Computed values

hexagonal Ta2SiC (P63/mmc) by SevenNet-0 (machine-learned potential) -> mean atomic volume 14 Å³ per atom
tetragonal V5RhSi2 (P-4m2) by MACE-MPA-0 (machine-learned potential) -> mean atomic volume 13 Å³ per atom
monoclinic TeSe2 (C2), under biaxial strain of -1.5% in the (010) plane by r2SCAN+D3(BJ) -> mean atomic volume 29 Å³ per atom
orthorhombic ordered In0.8Al0.2P0.8As0.2 (Imm2), under biaxial strain of -1.5% in the (010) plane by hybrid DFT (HSE06) -> mean atomic volume 25 Å³ per atom
rhombohedral NaLuPoTe (R3m), 1/1 superlattice by DFT (r2SCAN) -> mean atomic volume 32 Å³ per atom
rhombohedral ordered SrSe0.5Te0.5 (R3m) by r2SCAN+rVV10 -> mean atomic volume 46 Å³ per atom
monoclinic Pb2HgSn3S6 (C2/m) by SevenNet-l3i5 (machine-learned potential) -> mean atomic volume 27 Å³ per atom
trigonal PdCuSb2 (P-3m1) by DFT (LDA) -> mean atomic volume 19 Å³ per atom
trigonal Ca5MgTe6 (P31m) by DFT (r2SCAN) -> mean atomic volume 39 Å³ per atom
hexagonal LiCdAs (P63mc) by PET-MAD-S 1.6 (machine-learned potential) -> mean atomic volume 21 Å³ per atom
C40 tantalum digermanide by r2SCAN+SOC -> mean atomic volume 16 Å³ per atom [lab value: volume = 15.79 Å³/atom (diffraction)]
TiNbC (R3m) by HISS+SOC -> mean atomic volume 13 Å³ per atom
tetragonal Ru2NiAl3 (P4/mmm) by mBEEF -> mean atomic volume 13 Å³ per atom
C11b Zr2Pd by EAM (force field) -> mean atomic volume 21 Å³ per atom [lab value: volume = 19.87 Å³/atom (diffraction)]
rhombohedral LuCoH6 (R-3m), under biaxial strain of +0.75% in the (0001) plane by DFT (r2SCAN) -> mean atomic volume 7 Å³ per atom
trigonal Te4As3PI4 (P3m1) by SCAN+rVV10 -> mean atomic volume 31 Å³ per atom
Al2Ga2P3As (Fmm2) by LAK -> mean atomic volume 22 Å³ per atom
rhombohedral ordered Mg0.25Cd0.75Ge2 (R-3m) by MACE-MPA-0 (machine-learned potential) -> mean atomic volume 22 Å³ per atom
orthorhombic cobalt phosphosulfide (CoPS) (Pmn21), uniaxial strain ∥ [100]: -2% by MS-PBEl -> mean atomic volume 13 Å³ per atom
orthorhombic Fe5Ga (Cmmm), under biaxial strain of -1.6% in the (001) plane by DFT (r2SCAN) -> mean atomic volume 12 Å³ per atom
cubic Ni3PdC (Pm-3m) by DFT-PBEsol -> mean atomic volume 11 Å³ per atom
H5NF2 (Imm2) by r2SCAN+D3(BJ) -> mean atomic volume 8 Å³ per atom [lab value: H5NF2 (Pmna): volume = 7.87 Å³/atom (diffraction)]
tetragonal Sr2ScO3Cl (P4/nmm), uniaxial strain ∥ [110]: -3% by DFT-PBEsol -> mean atomic volume 16 Å³ per atom
monoclinic ordered Cs0.25Rb0.75PbI3 (Pm) by MACE-MPA-0 (machine-learned potential) -> mean atomic volume 47 Å³ per atom
trigonal BaScCu2Si2 (P-3m1) by r2SCAN+SOC -> mean atomic volume 20 Å³ per atom
tetragonal Hf3Ag (P4/mmm) by HSE12s -> mean atomic volume 21 Å³ per atom
BaSiP2O8 (C2/m), at 3 GPa by r2SCAN+D4 -> mean atomic volume 12 Å³ per atom
cubic LuZrRu2 (Fm-3m) by DFT-PBEsol -> mean atomic volume 17 Å³ per atom
tetragonal cadmium orthosilicate (Cd2SiO4) (I-42d) by hybrid DFT (HSE06) -> mean atomic volume 14 Å³ per atom
trigonal ordered Sr0.5Ca0.5AuGa (P-3m1), uniaxial strain ∥ [1-100]: -1.5% by HISS -> mean atomic volume 23 Å³ per atom
cubic ScRuNiGa (F-43m) by DFT-PBEsol -> mean atomic volume 14 Å³ per atom
Ra2SrCaBr8 (C2/m), +3% uniaxial strain along [010] by hybrid DFT (HSE06) -> mean atomic volume 37 Å³ per atom